Computed values

AMSET without the carriers' screening of phonons (r2SCAN's bands fitted to HSE06's, with spin-orbit coupling) gives BeZnSb4 (P4_1) (temperature: 600, bands: hse06, carriers: electrons, doping: 19) an AMSET thermopower at n = 10¹⁹ cm⁻³ and T = 600 K of -490 μV/K, a maximum n-type power factor at 600 K (AMSET) of 131.9 μW/(cm K²), a peak n-type thermoelectric power factor S²σ at 600 K along the most favorable axis, from AMSET of 175.2 μW/(cm K²), an n-type power factor anisotropy at 600 K (AMSET, best-axis peak over worst-axis value at the same doping) of 3.9 and a ZT at optimal n-type doping (T = 600 K, assumed κ_L) of 2.59. r2SCAN gives W2OsN (P4/nmm) a crystal density of 18.72 g cm⁻³, an energy relative to competing phases of 324 meV atom⁻¹, a cohesive energy E_c of 7.18 eV/atom and a total DOS at the Fermi energy of 0.60 per eV per atom. r2SCAN gives Be3SiAs2Te2 (Cmm2) a formation energy per atom of -0.29 eV/atom. rev-vdW-DF2 predicts that InSb2Se (C2/m) has a magnetization M of 0.00 Bohr magnetons per atom. r2SCAN predicts that KLaNi4P4 (P4/nmm) has an average volume per atom of 17.3 Å³ per atom. r2SCAN gives a (1 3 0)-oriented surface of Zn4CoS5 (I-4) a γ_surf of 0.78 J/m^2. PBEsol predicts that ScNiC2 (Amm2) has a formation energy per atom of -0.37 eV/atom. r2SCAN gives Cs4MgBi2 (P2_1/c) a bulk modulus B_0 of 10 GPa. r2SCAN gives a (10-14)-oriented surface of Ti2InN (R-3m) a γ_surf of 1.23 J/m^2. HSE06 gives Sr3Ca3HfSn5O18 (P21/m) an average volume per atom of 12.7 Å³ per atom. an independent-particle absorption spectrum (r2SCAN+U, shifted to G0W0's gap) gives CaYFeO4 (Cmc2_1) (gap: G0W0, wavelength: 193, thickness: 500) a computed offset of the absorption edge above E_g of 0.22 eV, an index of refraction n for 193 nm light of 2.26 and a birefringence at 193 nm of 0.420. r2SCAN gives MgPtO3 (R-3) (temperature: 300) a phonon thermal conductivity κ_ph in the direction where it is highest, from the Boltzmann equation with r2SCAN at 300 K of 24.77 W/m-K, a r2SCAN-BTE orientationally averaged lattice thermal conductivity at 300 K in the isotopically pure limit of 21.31 W/m-K, a four-phonon contribution to the total scattering rate of heat-carrying phonons at 300 K (BTE, r2SCAN) of 4.4 %, a phonon MFP at 50% of cumulative κ_L at 300 K from the Boltzmann transport equation with r2SCAN of 73.3 nm, an aa component of the lattice thermal conductivity tensor at 300 K (BTE with r2SCAN force constants) of 24.77 W/m-K and a lattice thermal conductivity along the b axis at 300 K (BTE, r2SCAN) of 24.77 W/m-K. r2SCAN gives NiBe3 (I4/mmm) a formation energy per atom of -0.29 eV/atom. phonons alone in r2SCAN, at 300 K predicts that Zr4BeB3N2 (R3m) has a mean free path of conduction electrons at 300 K with the r2SCAN meta-GGA of 7.2 nm. r2SCAN predicts that alpha-Al2O3 (R-3c) has a static dielectric constant ε_0 of 9.9. Measurements on it find a static permittivity of 9.8 (corundum, possibly at 500 C). r2SCAN+rVV10 gives NH4ZnF3 (P-4m2) a crystal density of 3.42 g cm⁻³, an energy relative to competing phases of -11 meV atom⁻¹ and a cohesive energy E_c of 3.59 eV/atom. r2SCAN predicts that Cs2O (P42/mnm) has a crystal density of 4.42 g cm⁻³, an energy relative to competing phases of 83 meV atom⁻¹ and a cohesive energy E_c of 2.43 eV/atom. When Cs2O (CdCl2 type, R-3m) is measured, the density is 4.69 g/cm³ (pycnometric). When Cs2O (hexagonal, R-3m) is measured, the cohesive energy is 2.4995 eV per atom (0 K). AMSET without the carriers' screening of phonons (r2SCAN's bands fitted to HSE06's, with spin-orbit coupling) predicts that Se2S (C2) (temperature: 600, bands: hse06, carriers: holes, doping: 19) has a Fröhlich scattering rate for holes in the pristine material at 600 K of 41.7 per ps and a thermoelectric power from AMSET for 10¹⁹ holes/cm³ at 600 K of 493 μV/K. r2SCAN gives the (-332) surface of Ag6Ge6Sb5AsSe18 (P1) a γ_surf of 0.28 J/m^2. HSE06 gives CaYTa2O3N3 (R3) a static dielectric constant ε_0 of 111.6. r2SCAN predicts that BeGaNS (P3m1) has a crystal density of 4.09 g cm⁻³, an energy relative to competing phases of 70 meV atom⁻¹ and a cohesive energy E_c of 4.48 eV/atom. r2SCAN+rVV10 predicts that a (1 0 2)-oriented surface of AgMgAuSiTe4 (I-4) has a γ_surf of 0.37 J/m^2. r2SCAN gives a (2 1 1)-oriented surface of Ga2Te (P4_2/ncm) a γ_surf of 0.58 J/m^2. phonons alone in r2SCAN, at 300 K gives ScZr2N3 (P-3m1) (spin-orbit: if heavy) a phonon-limited electrical resistivity at 300 K (r2SCAN, including any spin-orbit correction) of 17.07 μΩ·cm and an electron mean free path λ at 300 K (r2SCAN, with any SOC correction) of 6.3 nm. HSE06 predicts that Cu3Sn2Si3P6 (I-43m) has a computed energy band gap of 0.56 eV. r2SCAN predicts that YTiOF5 (I4mm) has a frequency shift per unit pressure of the highest Gamma-point phonon of 6.35 cm⁻¹ per GPa, a Grüneisen parameter γ of the highest Γ-point mode of 0.65, a pressure coefficient of the highest-frequency Raman-active mode of 6.35 cm⁻¹ per GPa, a lowest Grüneisen coefficient of Brillouin-zone-centre vibrations with frequencies exceeding 50 cm⁻¹ of -3.01, a hydrostatic bulk modulus of 93 GPa and a maximum phonon frequency ω_max at the Gamma point (no NAC) of 909 1/cm. r2SCAN gives Hf2Zr6Ta2O21 (Ima2) a computed minimum direct band gap of 3.24 eV. Boltzmann equation in PET-MAD, on a structure that the potential relaxed and DFT didn't predicts that In7As5S3 (Cm) (temperature: 300, grain: 50) has an average κ_L at 300 K (MLIP, BTE) of 6.83 W/m-K, a largest principal value of the lattice thermal conductivity tensor at 300 K (machine learning interatomic potential, phonon BTE) of 7.41 W/m-K, a Boltzmann-transport lattice thermal conductivity κ_l along the poorest-conducting direction at 300 K from a machine-learned force field of 5.72 W/m-K, a ratio of largest to smallest principal lattice thermal conductivity at 300 K from the phonon Boltzmann equation with a machine-learnt potential of 1.30, a Tr(κ_L)/3 of the isotope-pure crystal at 300 K from the phonon Boltzmann equation with an ML interatomic potential of 6.84 W/m-K and an average phonon broadening relative to mode frequency at 300 K from the BTE with a machine-learning force field of 1.33 %. r2SCAN+U, harmonic predicts that CrO2 (Pbcn) has a softest zone-centre optic mode frequency (r²SCAN+U, negative when imaginary) of 202 1/cm, a r2SCAN+U wavenumber of the highest optical mode at Γ excluding the non-analytical term of 628 1/cm, a lowest phonon frequency at cell-doubling wave vectors (r2SCAN+U, negative if imaginary) of 127 1/cm, a frequency of the most unstable phonon mode from r²SCAN+U (negative, or 0 if all modes are stable) of 0 1/cm, a maximum phonon frequency ω_max calculated with r²SCAN+U of 631 1/cm and a mean phonon wavenumber at the r²SCAN+U level of 408 1/cm. As measured, CrO2 (P42/mnm) has a highest zone-centre phonon of 682 cm⁻¹ (polarized Raman spectroscopy). r2SCAN+rVV10 predicts that KIn3Se4 (I422) has an average volume per atom of 27.5 Å³ per atom. Boltzmann equation in PET-MAD, on a structure that the potential relaxed and DFT didn't predicts that Si5C2N4 (Cm) (temperature: 300, grain: 20) has an average lattice thermal conductivity at 300 K for a grain size of 20 nm (BTE, machine-learning potential) of 17.14 W/m-K. r2SCAN predicts that Li3MgHf8Zr4N16 (C2/m) has an optical transmission window width above the lowest-energy plasmon of 0.39 eV, a spectral width of the hyperbolic region of 0.00 eV, a chroma in the L*a*b* color space of 20, a L* colour parameter of 35, a CIELAB a* of 8 and a yellowness (b*) of -18.